First-principles data

Within HSE06, a (10-10)-oriented film of Al3NiSc3Si2 (ca. 11 Å thick, in the ordered crystal's own setting, outermost Sc sites occupied by Mg) is found to have a WF of 3.89 eV.

Within PBEsol, TaRu3Si2 (P4/mmm) is found to have an atomic volume of 13.3 Å3/atom.

Within PBEsol, substitutional Al on the B site (Al_B) in hexagonal manganese diboride (P6/mmm) (1 in every 16 substituted) is found to have an energy of substitution of 3.52 eV.

The (110) surface of ScHf4Zn5 (P4/mmm) (4.6 Å film) was studied in r²SCAN, where its surface energy γ equals 1.83 J m-2.

In substituting for Zn (site 2 of 2) in ZnAs2 (P21/c) (1 in 16) was studied in PBEsol, where its calculated max. energy gap near EF equals 0.203 eV and its calculated gap between the highest occupied and lowest unoccupied levels equals 0.000 eV. In the lab, undoped ZnAs2 (P21/c) shows a band gap of 0.9 eV (298 K).

Within HSE06, the (10-10) surface of hexagonal Nb2ScB6 (P6/mmm) (film thickness 4.6 Å) is found to have a mean density of states in a window of roughly ±0.2 eV centred on EF of 0.340 states/eV per atom.

Within AM05, L12 Fe3Ga (Pm-3m) is found to have a mean density of states in a window of roughly ±0.4 eV centred on EF of 0.683 states/eV per atom, a spin polarization P close to the Fermi level of -34.70 % and a maximum atom-resolved spin moment of 2.355 μB. Experiment gives Fe3Ga (Fm-3m) an ordered moment of 1.7 μB (for Fe).

rhombohedral Mn2La3Sb3O14 (R-3m) was studied in BEEF-vdW, where its maximum atom-resolved spin moment equals 4.480 μB.

Within HSE06, a neutral O self-interstitial (O_i) in trigonal BiRhBaO6 (P312) (supercell size: 27 atoms, reference: pure elements) (remark: doubtful: it includes the strain energy of another functional's geometry) is found to have a formation enthalpy of 0.72 eV.

Within HSE06, B11 TiAu (P4/nmm) is found to have a mean density of states in a window of roughly ±0.2 eV centred on EF of 0.402 states/eV per atom and a mean carrier speed at the Fermi energy of 5.194 10⁵ m/s.

The (101) surface of Ga2Sn2Bi (I4/mmm) (3.8 Å film) was studied in r2SCAN+rVV10, where its mean density of states in a window of roughly ±0.2 eV centred on EF equals 0.570 states/eV per atom.

Within HSE06, CaPtO3 (P6322) is found to have a ρ_calc of 6.833 g/cm^3, an average nearest-neighbour interatomic distance of 2.092 Å, an a-axis lattice constant of 5.396 Å, a unit-cell edge length c of 5.459 Å and an average distance from Pt to its 6 nearest neighbors of 2.015 Å.

The (1 1 0) surface of cubic W2NbTa (Fm-3m) (film thickness 11.3 Å) was studied in LDA (remark: doubtful: it includes the strain energy of another functional's geometry), where its surface energy γ equals 3.18 J m-2.

A neutral missing Si atom (v_Si) (site 4 of 7) in monoclinic SnSi7C2 (Cm) (30-atom supercell) was studied in GFN1-xTB (tight binding), where its mean density of states in a window of roughly ±0.4 eV centred on EF equals 0.238 states/eV per atom.

A neutral missing Ba atom (v_Ba) in tetragonal ReMnBa2O6 (I4/mmm) (supercell size: 30 atoms, reference: pure elements) was studied in r²SCAN (remark: doubtful: it includes the strain energy of another functional's geometry), where its formation enthalpy equals 5.13 eV.

Within PBEsol+U, tetragonal WCuBa2O6 (I4/mmm) is found to have a maximum atom-resolved spin moment of 0.719 μB.

Within optPBE-vdW, substitutional Ga on the In site (Ga_In) in tetragonal AlInScY (P4mm) (1 in every 8 substituted) (remark: doubtful: it includes the strain energy of another functional's geometry) is found to have an energy of substitution of -0.23 eV.

cubic Pd3V (Pm-3m) was studied in BEEF-vdW (remark: doubtful: it includes the strain energy of another functional's geometry), where its ΔEf equals -0.18 eV atom⁻¹.

The (0 1 0) surface of orthorhombic NiSrF4 (Cmc2_1) (film thickness 7.2 Å) was studied in r2SCAN+rVV10 (remark: not the ground state), where its total magnetic moment per atom equals 0.33 Bohr magnetons per atom.

CsTlTe (P3m1) was studied in PBEsol (remark: without LO-TO splitting), where its ω_max(Γ) equals 93 cm-1.

Substitutional Nb on the Hg site (Nb_Hg) in stannite HgCu2GeS4 (1 in every 5 substituted) was studied in r2SCANh, where its calculated max. energy gap near EF equals 0.535 eV, its calculated gap between the highest occupied and lowest unoccupied levels equals 0.535 eV, its total magnetic moment per cell equals 1 μB and its maximum atom-resolved spin moment equals 0.750 μB. As measured, undoped HgCu2GeS4 (high-temperature orthorhombic, Pmn21) has a band gap of 1.6 eV.

Within MGGAC, the (1 1 0) surface of orthorhombic Al4Ga2Ba (Cmmm) (film thickness 8.6 Å) is found to have a WF of 4.05 eV.

A 2D form of monoclinic gallium monosulfide (C2/m) (number of layers: 2) was studied in r2SCAN+D3(BJ), where its effective mass of electrons equals 0.31 m_0.

Within rVV10, ZrSiO4 (I41/amd) is found to have a calculated max. energy gap near EF of 4.733 eV and a calculated gap between the highest occupied and lowest unoccupied levels of 4.733 eV. In experiments on ZrSiO4 (I41/amd), the band gap is 6.5 eV (body-centred tetragonal, approximate experimental value).